Computed values

* Nb2V2CN3 (space group Pm, no. 6): HISS theoretical band gap 0.00 eV
* Heusler ScNi2Sn (space group Fm-3m, no. 225): r2SCAN density 7.796 g/cm³, mean distance to the nearest neighbour 2.689 Å, lattice constant a 6.210 Å, mean distance from the Sc site to its 8 nearest neighbours 2.689 Å; vs experimental value: a = 6.228 Å (diffraction)
* SrCu2O3 (space group Pmmn, no. 59), uniaxial strain ∥ [001]: -1.5%, transverse dimensions constant: optB86b-vdW theoretical band gap 0.00 eV
* HfNb3PdIn (space group P1): rMS-RPBEl (remark: doubtful: it includes the strain energy of another functional's geometry) energy of formation -0.21 eV/atom
* MgZn2In2Se6 (space group P1, no. 1): PBEsol mean distance from Mg to its 4 nearest neighbours 2.579 Å
* B4P2AsSb (space group P-4m2): GFN1-xTB (tight binding) transverse speed of sound in a polycrystal 4.931 km/s, elastic Debye temperature 683.0 K
* Mg2Y3In (space group P-3m1, no. 164): PBEsol volume 26.0 Å³/atom
* CsK2LiCl4 (space group Cmmm, no. 65): HLE16 mean electron mass 0.66 m_e
* SnPbSeTe (space group Pmn21, no. 31): r2SCAN+rVV10 (remark: without LO-TO splitting) top optical phonon 179 cm-1
* Nb4Au3 (space group P6/mmm, no. 191): r2SCAN+rVV10 (remark: doubtful) density of states within about 0.2 eV of the Fermi level 0.904 states/eV per atom
* Ga5P3Sb2 (space group R3m, no. 160): LDA volume 22.8 Å³/atom
* Cu2GaAlSeS3 (space group P1, no. 1): PBEsol volume 18.9 Å³/atom